Relaxed structures from a DFT study of Er on Ta's site in LiTaO3 (R3c)

They can include metastable forms and reference structures, such as a clean host or a free molecule. Learned potentials proposed many of the starting structures, and made any amorphous part.

A periodic cell (ErLi38O114Ta37), relaxed in r2SCAN:
190
Lattice="7.706 10.3812 4.6005 12.8434 -1.483 -4.6005 -5.1374 11.8642 -4.6005" pbc="T T T"
O 8.639 8.906 -7.56
O 6.07 10.49 -7.629
O 8.631 11.839 -7.622
Li 5.093 8.832 -7.135
Li 7.681 13.448 -6.861
Li 10.431 8.885 -6.729
O 7.621 8.363 -6.6
Ta 10.301 5.912 -6.174
Ta 2.588 10.374 -6.199
Er 7.747 10.58 -6.208
Ta 10.271 14.813 -6.163
O 6.784 5.723 -5.255
O 4.649 7.552 -5.255
O 4.317 10.146 -5.264
O 12.202 2.999 -5.199
O 9.268 4.603 -5.221
O 11.959 5.68 -5.236
O 9.732 7.421 -5.173
O 11.909 9.03 -5.203
O 1.613 9.057 -5.194
O -0.925 10.163 -5.217
O 1.962 11.896 -5.205
O 12.203 11.904 -5.216
O 4.135 13.526 -5.208
O 9.265 13.509 -5.202
O 11.916 14.624 -5.198
O 6.779 14.732 -5.19
O 9.625 16.354 -5.213
O 11.814 17.963 -5.221
O 9.546 10.196 -5.142
O 6.892 12.126 -5.126
Li 10.27 2.956 -4.551
Li 7.869 7.24 -4.567
Li 2.5 7.359 -4.591
Li 0.011 11.844 -4.563
Li 12.826 16.323 -4.636
Li 12.817 7.397 -4.519
Li 5.092 11.889 -4.534
Li 10.3 11.889 -4.519
Li 7.702 16.331 -4.537
Ta 10.274 0.008 -3.874
Ta 7.699 4.425 -3.883
Ta 0.004 8.886 -3.885
Ta 10.274 8.968 -3.872
Ta 2.565 13.347 -3.879
Ta 7.662 13.336 -3.86
Ta 12.837 13.322 -3.871
Ta -2.542 13.366 -3.886
Ta 10.224 17.781 -3.876
Ta 12.824 4.443 -3.843
Ta 4.939 8.911 -3.787
Ta 15.35 17.716 -3.842
O 13.57 17.417 -3.115
O 8.323 6 -2.96
O 6.135 7.646 -2.997
O 8.598 8.706 -2.964
O 5.813 10.424 -2.999
O 8.622 -0.193 -2.91
O 5.795 1.537 -2.901
O 10.908 1.552 -2.912
O 8.697 3.137 -2.91
O 13.847 3.125 -2.902
O 3.575 3.15 -2.913
O 6.047 4.253 -2.923
O 11.174 4.259 -2.917
O 3.211 6.033 -2.938
O 13.493 5.964 -2.908
O 0.999 7.565 -2.898
O 11.32 7.573 -2.911
O -1.63 8.669 -2.909
O 13.789 8.698 -2.887
O 3.386 8.771 -2.853
O 0.636 10.437 -2.932
O 16.06 10.422 -2.915
O -1.558 12.038 -2.908
O 3.592 12.017 -2.934
O 8.703 12.043 -2.892
O 13.847 11.995 -2.93
O 0.933 13.146 -2.914
O 11.186 13.118 -2.916
O 16.32 13.14 -2.916
O 13.478 14.81 -2.864
O -1.893 14.907 -2.93
O 3.225 14.871 -2.906
O 8.332 14.942 -2.92
O 16.429 16.429 -2.937
O 1.005 16.483 -2.93
O 6.095 16.496 -2.892
O 11.177 16.468 -2.853
O 3.461 17.595 -2.929
O 8.578 17.629 -2.921
O 10.901 19.33 -2.937
O 10.966 10.411 -2.814
O 6.059 13.203 -2.809
Li 7.715 1.489 -2.257
Li -0.025 5.917 -2.26
Li 5.137 5.943 -2.265
Li 10.259 5.964 -2.283
Li 0.005 14.836 -2.261
Li 10.23 14.816 -2.262
Li 7.67 19.286 -2.263
Li 15.401 5.943 -2.231
Li 7.696 10.39 -2.234
Li 12.866 10.372 -2.219
Li 2.509 10.453 -2.182
Li 15.415 14.8 -2.237
Li 5.135 14.852 -2.225
Ta 0.017 2.975 -1.572
Ta 5.141 2.98 -1.572
Ta 7.696 7.434 -1.598
Ta 12.808 7.423 -1.577
Ta 17.971 7.417 -1.555
Ta 0.007 11.854 -1.567
Ta 5.134 11.876 -1.57
Ta 10.277 11.862 -1.552
Ta 15.407 11.852 -1.573
Ta 2.578 16.29 -1.592
Ta 7.694 16.297 -1.586
Ta 12.839 16.294 -1.615
Ta 10.284 2.98 -1.546
Ta 2.508 7.368 -1.515
Ta 5.114 20.746 -1.549
O 1.691 2.77 -0.676
O 6.668 6.119 -0.666
O 1.917 0.042 -0.596
O 4.153 1.64 -0.632
O 6.789 2.767 -0.609
O 4.489 4.504 -0.612
O 9.591 4.519 -0.626
O 1.578 6.032 -0.584
O 11.819 6.097 -0.604
O 4.201 7.222 -0.621
O 9.328 7.228 -0.64
O 14.478 7.194 -0.625
O 1.895 8.915 -0.577
O 12.207 8.947 -0.582
O 7.048 8.954 -0.631
O 17.309 8.96 -0.648
O 4.134 10.522 -0.633
O 9.267 10.538 -0.605
O 14.395 10.542 -0.609
O 19.533 10.56 -0.64
O 1.676 11.644 -0.637
O 6.779 11.637 -0.623
O 11.913 11.682 -0.563
O 17.052 11.67 -0.632
O 4.467 13.36 -0.586
O 9.631 13.41 -0.602
O 14.755 13.39 -0.619
O 1.551 14.994 -0.622
O 6.68 14.993 -0.618
O 11.82 15.021 -0.603
O 4.213 16.09 -0.622
O 9.328 16.116 -0.602
O 1.948 17.832 -0.606
O 7.067 17.861 -0.618
O 4.095 19.436 -0.607
O 1.625 20.552 -0.542
Li 7.687 4.477 0.02
Li 15.393 8.879 0.008
Li 7.694 13.346 0.035
Li 5.13 17.797 0.035
Li 2.582 4.421 0.075
Li 5.13 8.903 0.066
Li 10.273 8.899 0.063
Li 2.556 13.339 0.056
Li 12.832 13.363 0.052
Ta 5.126 5.946 0.731
Ta 10.255 5.934 0.72
Ta 2.573 10.371 0.737
Ta 7.701 10.379 0.733
Ta 5.133 14.817 0.74
Ta 10.267 14.843 0.73
Ta 12.833 10.392 0.754
O 3.493 5.741 1.698
O 5.795 7.462 1.697
O 10.886 7.474 1.678
O 3.588 9.047 1.675
O 8.697 9.059 1.696
O 13.854 9.066 1.72
O 6.064 10.168 1.7
O 11.194 10.176 1.708
O 8.348 11.913 1.675
O 6.149 13.501 1.673
O 8.617 14.644 1.684
O 5.798 16.338 1.684
Li 10.276 11.88 2.338
Li 7.715 7.407 2.361
Li 5.144 11.865 2.356
Li 7.664 10.435 4.554

A periodic cell (ErLi38O114Ta37, charge +2), relaxed in r2SCAN:
190
Lattice="7.706 10.3812 4.6005 12.8434 -1.483 -4.6005 -5.1374 11.8642 -4.6005" pbc="T T T"
O 6.097 10.433 -7.614
O 8.628 11.746 -7.614
O 8.585 8.643 -7.33
Li 5.053 8.848 -7.186
Li 7.704 13.391 -6.859
Li 10.536 8.893 -6.845
Ta 10.335 5.729 -6.357
Ta 2.588 10.351 -6.221
Er 7.763 10.512 -6.187
Ta 10.271 14.806 -6.187
O 8.254 8.063 -6.027
O 9.455 7.548 -5.408
O 4.322 10.13 -5.266
O 12.185 3.017 -5.235
O 9.271 4.613 -5.238
O 6.786 5.688 -5.224
O 11.866 5.732 -5.221
O 4.624 7.538 -5.232
O 1.616 9.047 -5.2
O 11.86 9.001 -5.234
O -0.922 10.151 -5.221
O 1.945 11.876 -5.217
O 12.214 11.895 -5.201
O 4.133 13.499 -5.22
O 9.261 13.51 -5.222
O 11.914 14.596 -5.225
O 6.78 14.703 -5.183
O 9.639 16.351 -5.226
O 11.853 17.956 -5.211
O 9.577 10.252 -5.124
O 6.935 12.077 -5.133
Li 2.496 7.358 -4.587
Li 12.801 7.395 -4.552
Li -0.009 11.834 -4.564
Li 5.12 11.881 -4.566
Li 10.305 11.954 -4.551
Li 7.71 16.317 -4.559
Li 12.735 16.267 -4.592
Li 10.273 2.926 -4.532
Li 7.622 7.166 -4.304
Ta 15.358 17.556 -4.058
Ta 10.303 -0.025 -3.856
Ta 7.713 4.395 -3.873
Ta 12.805 4.434 -3.855
Ta 0.016 8.871 -3.894
Ta -2.551 13.348 -3.896
Ta 2.554 13.284 -3.918
Ta 7.677 13.32 -3.871
Ta 12.854 13.332 -3.876
Ta 10.226 17.785 -3.916
Ta 4.92 8.9 -3.796
Ta 10.322 9.071 -3.833
O 11.281 7.562 -2.972
O 6.16 7.651 -3.024
O 8.629 8.697 -2.98
O 5.818 10.411 -2.993
O 1.014 16.447 -2.969
O 16.431 16.35 -3.01
O 10.89 19.338 -2.962
O 8.642 -0.214 -2.906
O 5.8 1.52 -2.908
O 10.932 1.518 -2.902
O 3.587 3.147 -2.929
O 8.716 3.101 -2.922
O 13.83 3.126 -2.916
O 6.064 4.232 -2.92
O 11.163 4.231 -2.925
O 3.227 6.034 -2.934
O 8.33 5.979 -2.943
O 13.472 5.964 -2.936
O 1.003 7.551 -2.908
O -1.638 8.643 -2.93
O 13.777 8.695 -2.905
O 3.375 8.766 -2.855
O 0.624 10.414 -2.924
O 16.059 10.417 -2.922
O -1.544 12.032 -2.924
O 3.588 11.986 -2.948
O 8.738 12.042 -2.895
O 13.863 12.024 -2.923
O 0.936 13.123 -2.91
O 11.213 13.144 -2.902
O 16.344 13.13 -2.917
O 3.245 14.831 -2.936
O -1.914 14.889 -2.938
O 8.357 14.918 -2.925
O 13.493 14.893 -2.933
O 6.123 16.482 -2.908
O 11.292 16.515 -2.916
O 3.476 17.577 -2.927
O 8.611 17.599 -2.928
O 13.809 17.608 -2.929
O 11.022 10.44 -2.797
O 6.062 13.168 -2.834
Li 7.725 1.472 -2.28
Li 0.053 5.88 -2.276
Li 5.158 5.938 -2.27
Li 10.258 5.939 -2.302
Li 15.393 5.933 -2.272
Li -0.012 14.819 -2.276
Li 5.173 14.828 -2.3
Li 10.271 14.859 -2.281
Li 7.683 19.26 -2.278
Li 2.496 10.436 -2.187
Li 7.728 10.386 -2.246
Li 12.912 10.389 -2.201
Li 15.391 14.776 -2.238
Ta 2.6 16.19 -1.675
Ta 0.013 2.974 -1.58
Ta 5.142 2.96 -1.578
Ta 7.719 7.44 -1.578
Ta 12.795 7.419 -1.61
Ta 17.992 7.402 -1.572
Ta 5.153 11.816 -1.611
Ta 15.435 11.841 -1.568
Ta 0.008 11.851 -1.569
Ta 7.718 16.275 -1.594
Ta 12.869 16.306 -1.603
Ta 5.145 20.762 -1.586
Ta 10.291 2.958 -1.548
Ta 2.511 7.37 -1.514
Ta 10.28 11.907 -1.531
O 1.672 2.758 -0.662
O 6.675 6.123 -0.673
O 14.47 7.18 -0.653
O 1.848 17.755 -0.669
O 1.907 0.012 -0.592
O 4.136 1.624 -0.648
O 6.787 2.74 -0.613
O 4.494 4.493 -0.627
O 9.599 4.497 -0.628
O 1.536 6.041 -0.613
O 11.815 6.088 -0.632
O 4.198 7.21 -0.625
O 9.342 7.228 -0.63
O 1.896 8.911 -0.578
O 12.205 8.94 -0.603
O 17.343 8.937 -0.645
O 7.058 8.959 -0.639
O 4.135 10.512 -0.635
O 14.403 10.532 -0.619
O 9.281 10.552 -0.617
O 19.539 10.558 -0.637
O 1.662 11.626 -0.632
O 6.782 11.635 -0.633
O 17.064 11.641 -0.616
O 11.925 11.686 -0.561
O 4.454 13.335 -0.616
O 9.633 13.427 -0.595
O 14.775 13.383 -0.626
O 1.564 14.966 -0.639
O 6.687 14.972 -0.635
O 11.843 15.036 -0.618
O 4.214 16.073 -0.645
O 9.357 16.11 -0.617
O 7.087 17.842 -0.633
O 4.113 19.419 -0.633
O 1.68 20.53 -0.586
Li 5.169 17.767 -0.123
Li 2.573 4.424 0.049
Li 7.685 4.459 -0.043
Li 10.281 8.902 0.047
Li 15.408 8.868 -0.011
Li 7.713 13.343 0.032
Li 12.847 13.361 0.049
Li 5.14 8.886 0.06
Li 2.525 13.301 0.054
Ta 5.128 5.925 0.717
Ta 10.274 5.915 0.71
Ta 2.575 10.358 0.737
Ta 7.714 10.387 0.725
Ta 12.849 10.386 0.733
Ta 5.104 14.706 0.651
Ta 10.287 14.857 0.736
O 5.844 16.28 1.648
O 3.49 5.727 1.678
O 5.797 7.448 1.674
O 10.899 7.453 1.678
O 3.594 9.044 1.683
O 8.717 9.057 1.67
O 13.858 9.056 1.712
O 6.079 10.16 1.692
O 11.2 10.166 1.699
O 8.356 11.915 1.673
O 6.15 13.479 1.651
O 8.637 14.634 1.681
Li 7.726 7.415 2.196
Li 10.286 11.889 2.316
Li 5.15 11.838 2.366
Li 7.659 10.441 4.484

A periodic cell (ErLi38O114Ta37, charge -1, atomic moments summing to 0.9 μB), relaxed in r2SCAN:
190
Lattice="7.706 10.3812 4.6005 12.8434 -1.483 -4.6005 -5.1374 11.8642 -4.6005" pbc="T T T"
Li 7.694 10.369 -9.149
O 8.459 8.892 -7.629
O 6.029 10.464 -7.628
O 8.613 11.772 -7.612
Li 5.102 8.875 -6.942
Li 10.28 8.908 -6.838
Li 7.675 13.351 -6.836
Ta 10.272 5.935 -6.172
Ta 2.584 10.382 -6.166
Er 7.702 10.394 -6.191
Ta 10.272 14.817 -6.172
O 12.201 3.01 -5.214
O 9.277 4.604 -5.213
O 6.799 5.709 -5.231
O 11.926 5.715 -5.22
O 4.569 7.503 -5.24
O 9.637 7.451 -5.203
O 6.589 8.749 -5.18
O 11.902 9.019 -5.194
O 1.582 9.059 -5.205
O -0.92 10.174 -5.222
O 4.224 10.182 -5.193
O 9.55 10.185 -5.162
O 1.927 11.914 -5.213
O 12.207 11.904 -5.213
O 6.947 12.086 -5.156
O 4.134 13.521 -5.209
O 9.282 13.518 -5.193
O 11.928 14.625 -5.216
O 6.787 14.707 -5.197
O 9.643 16.362 -5.216
O 11.843 17.969 -5.217
Li 10.277 2.958 -4.553
Li -0.001 11.863 -4.56
Li 5.125 11.89 -4.553
Li 12.848 16.326 -4.586
Li 7.755 7.313 -4.517
Li 2.529 7.405 -4.526
Li 12.841 7.394 -4.539
Li 10.291 11.86 -4.538
Li 7.721 16.331 -4.542
Ta 10.262 -0.011 -3.872
Ta 7.706 4.429 -3.871
Ta 12.834 4.446 -3.864
Ta -0.011 8.882 -3.885
Ta 10.256 8.95 -3.892
Ta 2.564 13.345 -3.871
Ta 7.67 13.315 -3.886
Ta 12.841 13.325 -3.896
Ta -2.579 13.352 -3.875
Ta 10.257 17.81 -3.889
Ta 15.447 17.796 -3.892
Ta 5.09 8.902 -3.792
O 8.604 -0.193 -2.919
O 5.793 1.538 -2.915
O 10.907 1.534 -2.913
O 3.578 3.145 -2.926
O 8.704 3.127 -2.909
O 13.842 3.126 -2.905
O 6.056 4.25 -2.921
O 11.183 4.249 -2.923
O 3.208 6.006 -2.933
O 8.325 5.993 -2.93
O 13.497 5.973 -2.92
O 0.983 7.563 -2.909
O 11.302 7.571 -2.912
O -1.65 8.689 -2.916
O 3.421 8.703 -2.912
O 8.592 8.692 -2.939
O 13.781 8.698 -2.907
O 0.639 10.428 -2.927
O 5.825 10.431 -2.932
O 16.054 10.436 -2.929
O -1.563 12.032 -2.911
O 3.581 12.018 -2.917
O 8.714 12.038 -2.896
O 13.842 12.021 -2.921
O 0.925 13.138 -2.914
O 11.205 13.148 -2.911
O 16.328 13.146 -2.919
O -1.908 14.891 -2.924
O 3.219 14.874 -2.92
O 8.342 14.92 -2.916
O 13.504 14.872 -2.928
O 16.424 16.444 -2.928
O 0.996 16.461 -2.92
O 6.122 16.491 -2.901
O 11.282 16.496 -2.911
O 3.482 17.584 -2.93
O 8.619 17.61 -2.921
O 13.776 17.584 -2.946
O 10.908 19.341 -2.923
O 6.058 7.576 -2.808
O 10.947 10.42 -2.847
O 6.051 13.184 -2.845
Li -0.011 5.926 -2.251
Li 10.266 5.948 -2.273
Li 15.412 5.933 -2.257
Li 0.001 14.82 -2.266
Li 10.263 14.842 -2.277
Li 15.429 14.82 -2.262
Li 7.698 19.282 -2.262
Li 7.71 1.486 -2.25
Li 5.103 5.914 -2.238
Li 2.548 10.395 -2.248
Li 7.726 10.389 -2.229
Li 12.856 10.378 -2.238
Li 5.129 14.849 -2.241
Ta 0.007 2.962 -1.568
Ta 5.139 2.963 -1.572
Ta 10.292 2.969 -1.558
Ta 2.544 7.4 -1.556
Ta 7.693 7.415 -1.565
Ta 12.813 7.421 -1.592
Ta 17.976 7.428 -1.574
Ta -0.004 11.833 -1.574
Ta 5.139 11.889 -1.564
Ta 10.286 11.864 -1.568
Ta 15.415 11.861 -1.576
Ta 2.568 16.313 -1.58
Ta 7.715 16.29 -1.595
Ta 12.888 16.282 -1.627
Ta 5.137 20.757 -1.579
O 1.678 2.777 -0.656
O 17.301 8.97 -0.666
O 4.144 19.395 -0.672
O 1.935 0.047 -0.627
O 4.145 1.642 -0.633
O 6.787 2.764 -0.613
O 4.494 4.506 -0.625
O 9.616 4.513 -0.63
O 1.561 6.07 -0.611
O 6.712 6.089 -0.595
O 11.839 6.089 -0.614
O 4.198 7.204 -0.611
O 9.349 7.222 -0.623
O 14.486 7.203 -0.625
O 1.912 8.941 -0.611
O 7.067 8.956 -0.608
O 12.209 8.952 -0.607
O 4.142 10.534 -0.627
O 14.407 10.542 -0.617
O 9.273 10.552 -0.606
O 19.542 10.551 -0.627
O 1.662 11.658 -0.631
O 6.785 11.66 -0.611
O 11.927 11.68 -0.592
O 17.056 11.674 -0.636
O 4.479 13.385 -0.593
O 9.642 13.415 -0.615
O 14.761 13.396 -0.621
O 1.569 14.981 -0.621
O 6.701 14.997 -0.606
O 11.849 15.031 -0.621
O 4.22 16.097 -0.623
O 9.36 16.13 -0.615
O 1.916 17.832 -0.647
O 7.071 17.853 -0.626
O 1.648 20.546 -0.642
Li 2.578 4.443 0.049
Li 7.708 4.446 0.043
Li 5.136 8.893 0.045
Li 10.279 8.904 0.039
Li 15.399 8.895 0.036
Li 2.562 13.344 0.045
Li 7.708 13.352 0.038
Li 12.842 13.363 0.048
Li 5.15 17.781 0.029
Ta 5.134 5.93 0.734
Ta 10.271 5.935 0.718
Ta 2.571 10.38 0.72
Ta 7.705 10.387 0.734
Ta 12.847 10.384 0.736
Ta 5.14 14.836 0.736
Ta 10.264 14.837 0.721
O 3.487 5.729 1.687
O 5.777 7.469 1.672
O 10.922 7.476 1.66
O 3.575 9.051 1.667
O 8.705 9.062 1.684
O 13.841 9.064 1.701
O 6.056 10.188 1.681
O 11.195 10.18 1.681
O 8.359 11.922 1.678
O 6.145 13.51 1.681
O 8.623 14.639 1.677
O 5.789 16.36 1.686
Li 7.699 7.409 2.33
Li 5.132 11.873 2.34
Li 10.283 11.872 2.339

A periodic cell (ErLi38O114Ta37, charge +1, atomic moments summing to 0.9 μB), relaxed in r2SCAN with forces of up to 0.13 eV/Å left:
190
Lattice="7.706 10.3812 4.6005 12.8434 -1.483 -4.6005 -5.1374 11.8642 -4.6005" pbc="T T T"
O 6.09 10.463 -7.605
O 8.624 11.819 -7.64
O 8.345 8.73 -7.333
Li 5.082 8.85 -7.116
Li 7.685 13.451 -6.882
Li 10.434 8.885 -6.729
Ta 10.286 5.897 -6.185
O 7.661 8.371 -6.197
Ta 2.59 10.344 -6.21
Er 7.749 10.648 -6.159
Ta 10.264 14.797 -6.173
O 4.645 7.544 -5.252
O 4.316 10.132 -5.263
O 12.201 2.995 -5.205
O 9.271 4.59 -5.224
O 6.795 5.692 -5.238
O 11.939 5.684 -5.237
O 9.708 7.421 -5.188
O 11.909 9.015 -5.205
O 1.61 9.051 -5.191
O -0.926 10.154 -5.222
O 9.564 10.188 -5.164
O 1.948 11.876 -5.214
O 12.21 11.897 -5.207
O 4.13 13.503 -5.217
O 9.254 13.487 -5.22
O 11.915 14.592 -5.214
O 6.785 14.73 -5.186
O 9.637 16.342 -5.213
O 11.841 17.95 -5.217
O 6.855 12.15 -5.105
Li 2.487 7.359 -4.561
Li -0.011 11.824 -4.56
Li 12.719 16.273 -4.57
Li 10.278 2.936 -4.538
Li 7.851 7.203 -4.473
Li 12.817 7.391 -4.529
Li 5.076 11.87 -4.529
Li 10.312 11.899 -4.521
Li 7.715 16.323 -4.543
Ta 15.333 17.522 -4.074
Ta 10.288 -0.019 -3.861
Ta 7.707 4.401 -3.872
Ta 0 8.885 -3.876
Ta 10.284 8.968 -3.875
Ta 2.549 13.29 -3.917
Ta 12.851 13.324 -3.872
Ta -2.544 13.352 -3.893
Ta 10.231 17.781 -3.896
Ta 12.816 4.441 -3.85
Ta 4.949 8.903 -3.788
Ta 7.667 13.344 -3.847
O 6.157 7.634 -3.016
O 8.611 8.691 -2.962
O 5.816 10.416 -2.994
O 1.01 16.435 -2.967
O 13.719 17.54 -3.018
O 8.632 -0.21 -2.906
O 5.797 1.524 -2.91
O 10.921 1.532 -2.912
O 3.585 3.141 -2.928
O 8.707 3.107 -2.912
O 13.851 3.125 -2.913
O 6.056 4.237 -2.919
O 11.172 4.241 -2.918
O 3.213 6.025 -2.941
O 8.336 5.971 -2.94
O 13.489 5.96 -2.914
O 1.002 7.564 -2.903
O 11.314 7.565 -2.916
O -1.648 8.676 -2.919
O 13.787 8.691 -2.891
O 3.398 8.756 -2.853
O 0.637 10.432 -2.932
O 16.059 10.416 -2.916
O -1.565 12.018 -2.909
O 3.59 11.996 -2.94
O 8.715 12.037 -2.903
O 13.852 12.005 -2.919
O 0.932 13.133 -2.915
O 11.205 13.129 -2.909
O 16.326 13.131 -2.909
O 3.256 14.827 -2.934
O -1.9 14.886 -2.933
O 8.357 14.937 -2.92
O 13.495 14.864 -2.917
O 16.404 16.415 -2.948
O 6.118 16.483 -2.897
O 11.269 16.488 -2.908
O 3.469 17.572 -2.926
O 8.608 17.614 -2.915
O 10.902 19.328 -2.946
O 10.971 10.413 -2.827
O 6.068 13.197 -2.793
Li 7.725 1.469 -2.291
Li -0.029 5.915 -2.27
Li 5.146 5.933 -2.266
Li 10.261 5.948 -2.289
Li 15.4 5.933 -2.252
Li -0.01 14.818 -2.264
Li 10.266 14.836 -2.272
Li 7.666 19.268 -2.263
Li 2.519 10.432 -2.184
Li 7.702 10.388 -2.232
Li 12.874 10.37 -2.228
Li 5.179 14.839 -2.23
Li 15.412 14.782 -2.212
Ta 2.601 16.175 -1.677
Ta 0.012 2.969 -1.576
Ta 5.139 2.959 -1.582
Ta 7.705 7.429 -1.596
Ta 12.807 7.415 -1.586
Ta 17.985 7.4 -1.567
Ta 15.418 11.839 -1.566
Ta 0.007 11.851 -1.564
Ta 5.13 11.867 -1.569
Ta 10.283 11.862 -1.555
Ta 7.706 16.29 -1.585
Ta 12.867 16.3 -1.596
Ta 5.132 20.759 -1.575
Ta 10.29 2.959 -1.545
Ta 2.514 7.356 -1.517
O 1.689 2.75 -0.683
O 6.674 6.107 -0.668
O 1.83 17.738 -0.686
O 1.897 0.003 -0.577
O 4.141 1.617 -0.646
O 6.784 2.745 -0.611
O 4.488 4.489 -0.626
O 9.597 4.5 -0.625
O 1.566 6.032 -0.593
O 11.823 6.088 -0.606
O 4.206 7.201 -0.628
O 9.332 7.215 -0.628
O 14.489 7.185 -0.634
O 1.907 8.91 -0.582
O 7.053 8.943 -0.63
O 12.205 8.935 -0.581
O 17.333 8.936 -0.64
O 4.137 10.516 -0.628
O 9.269 10.537 -0.614
O 14.401 10.524 -0.608
O 19.53 10.55 -0.643
O 1.671 11.635 -0.63
O 6.781 11.63 -0.624
O 17.054 11.644 -0.619
O 11.92 11.668 -0.569
O 4.468 13.359 -0.587
O 9.642 13.407 -0.604
O 14.761 13.378 -0.617
O 1.565 14.955 -0.638
O 6.684 14.994 -0.616
O 11.841 15.03 -0.615
O 4.2 16.089 -0.63
O 9.351 16.107 -0.614
O 7.083 17.853 -0.62
O 4.108 19.417 -0.595
O 1.665 20.529 -0.577
Li 7.676 4.465 -0.07
Li 15.41 8.867 -0.018
Li 7.699 13.342 0.033
Li 12.833 13.355 0.049
Li 5.183 17.764 0.024
Li 2.572 4.412 0.054
Li 5.13 8.886 0.062
Li 10.269 8.889 0.051
Li 2.558 13.308 0.077
Ta 5.125 5.918 0.723
Ta 10.265 5.914 0.714
Ta 2.573 10.361 0.736
Ta 7.705 10.383 0.725
Ta 12.844 10.378 0.74
Ta 5.126 14.808 0.733
Ta 10.27 14.839 0.725
O 3.498 5.718 1.693
O 5.793 7.445 1.677
O 10.886 7.453 1.688
O 3.593 9.041 1.682
O 8.711 9.05 1.68
O 13.853 9.057 1.721
O 6.073 10.157 1.697
O 11.194 10.165 1.712
O 8.352 11.91 1.67
O 6.15 13.502 1.672
O 8.627 14.636 1.68
O 5.787 16.347 1.668
Li 7.716 7.406 2.147
Li 10.276 11.893 2.318
Li 5.148 11.85 2.365
Li 7.653 10.428 4.531

A periodic cell (ErLi16O48Ta15, charge +2), relaxed in r2SCAN with forces of up to 0.26 eV/Å left:
80
Lattice="5.1374 -8.8982 0 -5.1374 -8.8982 0 -5.1374 -2.9661 -9.201" pbc="T T T"
Li -5.122 -20.673 -9.194
Li -2.63 -16.33 -9.122
Li -5.201 -11.834 -9.142
Ta -5.212 -6.145 -8.588
Ta -5.079 -14.817 -8.464
Ta -2.591 -10.444 -8.465
Ta -7.701 -10.298 -8.45
Li -7.517 -13.324 -8.005
O -6.78 -15.073 -7.553
O -1.623 -11.785 -7.591
O -4.173 -19.422 -7.519
O -4.114 -16.158 -7.518
O -1.648 -15.027 -7.491
O -6.674 -11.656 -7.513
O -1.832 -8.902 -7.465
O -7.034 -8.801 -7.482
O -4.123 -7.283 -7.523
O -4.524 -13.3 -7.44
O -4.19 -10.567 -7.448
O -4.341 -4.55 -7.391
Li -5.014 -17.798 -6.871
Li -2.579 -13.366 -6.816
Li -5.151 -8.892 -6.821
Ta -2.454 -7.52 -6.318
O -3.404 -4.52 -6.274
Ta -2.584 -16.265 -6.139
Ta -5.191 -11.837 -6.146
Er -0.119 -11.793 -6.118
O -3.404 -5.701 -5.37
O -3.614 -17.621 -5.222
O -3.301 -14.794 -5.181
O -5.783 -10.277 -5.187
O -3.579 -8.618 -5.206
O -1.145 -13.339 -5.14
O -6.272 -13.102 -5.127
O -3.569 -12.058 -5.145
O -0.841 -10.125 -5.106
O -6.101 -7.591 -5.143
O -0.973 -7.474 -5.139
Li -5.108 -14.795 -4.551
Li -0.129 -14.794 -4.468
Li -2.669 -10.354 -4.549
Li -2.449 -18.924 -4.389
Ta -2.565 -13.337 -3.871
Ta -0.044 -8.92 -3.883
Ta -5.095 -8.821 -3.876
Ta -2.43 -4.512 -3.676
O 0.923 -13.469 -3.02
O 1.063 -10.234 -2.969
O -1.6 -17.998 -2.867
O -4.289 -13.568 -2.885
O -1.935 -11.805 -2.867
O -4.098 -10.168 -2.932
O 0.694 -7.356 -2.88
O -4.459 -7.29 -2.925
O -1.59 -14.659 -2.832
O -1.61 -9.033 -2.768
O -1.601 -5.881 -2.844
O -1.887 -2.929 -2.841
Li -5.052 -11.833 -2.357
Li -2.513 -16.313 -2.304
Li 0.009 -11.858 -2.248
Li -2.578 -7.431 -2.108
Ta -0.022 -14.82 -1.563
Ta -2.569 -10.346 -1.601
Ta 0.132 -6.038 -1.585
Ta 2.598 -10.334 -1.531
O -0.991 -16.126 -0.591
O -0.592 -13.251 -0.639
O -3.608 -11.669 -0.59
O 1.57 -11.661 -0.597
O 1.883 -8.814 -0.623
O -0.976 -7.24 -0.592
O -3.471 -6.119 -0.634
O -0.705 -4.456 -0.613
O -0.992 -10.568 -0.491
O -3.212 -8.878 -0.527
O 1.694 -6.088 -0.543
O -0.922 -1.662 -0.52
Li -2.509 -13.272 -0.141
